| formula | symmetry | case | method | theoretical band gap [eV] | experiment |
|---|---|---|---|---|---|
| wurtzite GaP | - | - | HSE06@PBE | 2.03 | GaP (P63mc): band gap 2.19 eV (nanostructure, film, 10 K, photoluminescence excitation) |
| (100) tetragonal WGeSi surface | I4mm | 6.5 Å film | r2SCAN meta-GGA | 0.00 | - |
| monoclinic ZrSnGeSiO₈ | Pm | - | WC | 1.78 | - |
| orthorhombic Al₂BN₃ | Cmc2₁ | - | r2SCAN meta-GGA | 5.23 | - |
| tetragonal Hf₂N₂O | I4/mmm | - | HSE06@PBE | 3.13 | - |
| (112̄0) trigonal HgCd₂S₂Se surface | P3m1 | 8.4 Å film | HSE06+D3(BJ) | 2.14 | - |
| orthorhombic RbCuTiPN | Pmm2 | - | HSE06 hybrid DFT | 0.88 | - |
| triclinic Fe₄SbAs₃S₄ | P1 | - | HSE06 hybrid DFT | 1.41 | - |